Calculated properties

Calculations on Ba$_{6}$SSe$_{3}$Te$_{2}$ (space group #12) with DFT-PBEsol yield an energy of formation of -1.97 eV/atom.

With optB88-vdW, we obtain for In3AlSb4 (space group R3m) an energy of formation of -0.14 eV/atom.

Calculations on SrCaMgS$_{3}$ (strontium calcium magnesium sulfide) (space group #15) with WC yield a calculated smallest direct gap of 2.966 eV.

With DFT-PBEsol, we obtain for Mg$_{4}$SSe$_{4}$Sn (space group #160) a mean electron mass of 0.28 m_e.

With PET-MAD-S 1.6 (machine-learned potential), we obtain for AsB$_{2}$P (space group #115) (pressure: 12 GPa) a volume of 11.8 Å³/atom.

With DFT-r2SCAN, we obtain for Ir4Pt2NiRhAl4 (space group I4mm) a density of states within about 0.4 eV of the Fermi level of 0.802 states/eV per atom and an energy of mixing from Ir2PtNiAl2 and Ir2PtRhAl2 in the P4mm structure of 17.92 meV/atom.

With evGW0@r2SCAN, we obtain for Br$_{2}$Cl$_{4}$HfRb$_{2}$ (space group #87) a calculated smallest direct gap of 6.941 eV.

In the lab, unstrained YCo4Ga (alloy, P6/mmm) shows a saturation moment per atom of 0.7167 μB (4 K, magnetisation to 9 T). Calculations on intermetallic YCo$_{4}$Ga (space group #216) (-3% [001] uniaxial strain) with DFT-r2SCAN yield a net moment of 1.06 μB/atom.

Experimentally, unstrained CdTe (sphalerite, F-43m) has a band gap of 1.5 eV (at Γ). With DFT-HSE06, we obtain for zinc-blende cadmium(II) telluride (space group #216) (+1% [111] uniaxial strain, lateral dimensions fixed) a calculated smallest direct gap of 1.476 eV.

With DFT-HSE06, we obtain for NbMo2 (space group Cmcm) (at 4 GPa) a calculated band gap of 0.00 eV.

With DD-r2SCANH, we obtain for AgInCl4 (space group I-4, #82) (P = 6 GPa) a calculated smallest direct gap of 4.782 eV.

With PBEsol+D3, we obtain for Ca3Se2Te (space group P-3m1) a hole mass (harmonic mean over directions) of 0.381 m_e.

With rev-vdW-DF2, we obtain for SrHgSi (strontium mercury silicide) (space group #194) an energy of formation of -0.41 eV/atom.

With DFT-HSE06, we obtain for CsHg$_{2}$RbS$_{4}$Tl$_{2}$ (space group #3) (+1% (001) biaxial strain, out-of-plane dimension fixed) a calculated smallest direct gap of 2.276 eV.

Calculations on LaAuO$_{2}$ (lanthanum gold oxide) (space group #166) with BLYP (remark: without LO-TO splitting) yield a top optical phonon of 571 cm-1.

Calculations on Cd$_{6}$Se$_{5}$Te (space group #156) with DFT-r2SCAN yield a volume of 29.9 Å³/atom.

Calculations on intermetallic Mg$_{2}$V$_{2}$Zr (space group #139) with DFT-HSE06 (remark: not the ground state; doubtful) yield a calculated band gap of 0.00 eV.

Calculations on Ge$_{3}$Mo$_{2}$Si$_{5}$W$_{2}$ (space group #99) with DFT (LDA) yield a density of states within about 0.4 eV of the Fermi level of 0.169 states/eV per atom.

With DFT-HSE06, we obtain for Mo5PtAl2 (space group P-4m2) (on the lattice of Mo5CuAl2) a density of states within about 0.2 eV of the Fermi level of 0.514 states/eV per atom.

With TM, we obtain for KInO$_{2}$ (potassium indium oxide) (space group #33) a mean electron mass of 0.34 m_e.

With rMS-RPBEl, we obtain for NbMoS$_{4}$ (niobium molybdenum sulfide) (space group #6) a density of states within about 0.4 eV of the Fermi level of 0.495 states/eV per atom.

Calculations on Zr3BC3 (space group P4/mmm) with PET-OMAD-S (machine-learned potential) yield a volume of 12.0 Å³/atom.

Calculations on Cu$_{2}$HfSe$_{3}$ (copper hafnium selenide) (space group #11) with DFT-HSE06 yield a calculated band gap of 1.08 eV.

With DFT-PBEsol, we obtain for HfTi$_{5}$N$_{6}$ (hafnium titanium nitride) (space group #187) a phonon-limited resistivity at 300 K of 17.6 μΩ cm.